{"formula": "orthorhombic Ni2Pt2Cu", "sg": "Immm", "xc": "r²SCAN", "permittivity at 633 nm (ε1)": -16, "permittivity at 633 nm (ε2)": 21}
{"formula": "orthorhombic BaIn4Ga2", "sg": "Cmmm", "xc": "r²SCAN", "volume [Å³/atom]": 27}
{"formula": "tetragonal CaMg2Pt2", "sg": "I4/mmm", "xc": "r²SCAN", "states at the Fermi level [per eV per atom]": 0.34}
{"formula": "monoclinic SrCuAlS3", "sg": "P21/m", "xc": "r²SCAN", "distance to the next valence band [eV]": 0.48}
{"formula": "rock-salt LaSb", "sg": "Fm-3m", "xc": "r2SCAN+rVV10", "bulk modulus [GPa]": 57, "observed": "bulk modulus 71.5 GPa (powder, high-pressure X-ray diffraction)"}
{"formula": "MgCoSi", "sg": "Pnma", "xc": "r²SCAN", "nearest neighbours (Co–Si) [Å]": 2.28, "nearest neighbours (Mg–Co) [Å]": 2.65}
{"formula": "tetragonal Zr3Mn2Pd", "sg": "P4/mmm", "xc": "r²SCAN", "remark": "metallic, and in good metals electrons carry most of the heat", "bulk over shear modulus": 2.61, "longitudinal sound speed [km/s]": 4.48, "transverse sound speed [km/s]": 2.26, "mean sound speed [km/s]": 2.53, "Debye temperature [K]": 283, "minimum lattice thermal conductivity [W/(m K)]": 0.71}
{"formula": "monoclinic Ge2TeS2", "sg": "Cc", "xc": "r2SCAN+rVV10", "electron density of states mass [m_e]": 2.6, "effective density of conduction states at 300 K [per cm³]": 1e+20, "distance to the next conduction band [eV]": 0.00, "hole mass [m_e]": 1.2, "hole density of states mass [m_e]": 1.8, "effective density of valence states at 300 K [per cm³]": 6.1e+19}
{"formula": "orthorhombic Ag5In2", "sg": "Cccm", "xc": "r²SCAN", "colour CIELAB (L*)": 90, "colour CIELAB (a*)": 1, "colour CIELAB (b*)": -1, "colour CIELAB (C*)": 2}
{"formula": "Ca2RuB10", "sg": "Pbam", "xc": "r²SCAN", "volume [Å³/atom]": 11}
{"formula": "GdRuC2", "sg": "Cmcm", "xc": "r²SCAN", "states at the Fermi level [per eV per atom]": 0.47}
{"formula": "BiSeI", "sg": "P21/m", "xc": "r2SCAN+rVV10 shifted to the HSE06 gap", "refractive index at 589 nm (at 16° from c)": 3.30, "refractive index at 589 nm (at 14° from a)": 3.61, "refractive index at 589 nm (along b)": 3.66}